r²SCAN run on NiPdAl2Pb2 [#115] finished: volume per atom = 19.8 Å³/atom
PBEsol run on SrMg4Ge3 [#123] finished: volume per atom = 22.3 Å³/atom
PBEsol run on PdNi2Sn4 [P-1] finished: volume per atom = 18.4 Å³/atom
r²SCAN run on HfO2 [Pmn21] finished: volume per atom = 11.0 Å³/atom [measured: HfO2 (P21/c): volume = 11.53 Å³/atom (diffraction)]
PBEsol run on MnPdAl2 [#123] finished: volume per atom = 13.4 Å³/atom
rVV10 run on NbWSnS6 [#8] finished: volume per atom = 20.9 Å³/atom
r²SCAN run on KNbO3 [R-3] finished: volume per atom = 15.2 Å³/atom [measured: KNbO3 (P4mm): volume = 12.98 Å³/atom (diffraction)]
r²SCAN run on CdTiAlGa [#25] finished: volume per atom = 16.7 Å³/atom
mBEEF run on Ca2SF2 [#139] finished: volume per atom = 17.1 Å³/atom
r²SCAN run on MoIr [#123] finished: volume per atom = 14.8 Å³/atom [measured: MoIr (Pmma): volume = 14.64 Å³/atom (diffraction)]
PBEsol run on Mg3RuPd2Sn3 [P-62m] finished: volume per atom = 18.3 Å³/atom
PBEsol run on ScAu3 [Pmmn] finished: volume per atom = 17.4 Å³/atom
HSE06 run on GePtO4 [#65] finished: volume per atom = 10.0 Å³/atom
r²SCAN+rVV10 run on dipotassium ditelluride (KTe) [#194] finished: volume per atom = 40.6 Å³/atom [measured: volume = 42.70 Å³/atom (diffraction)]
r²SCAN run on NaCdP [#216] finished: volume per atom = 21.6 Å³/atom
PBEsol run on TiNb2Mo3 [Cmm2] finished: volume per atom = 16.1 Å³/atom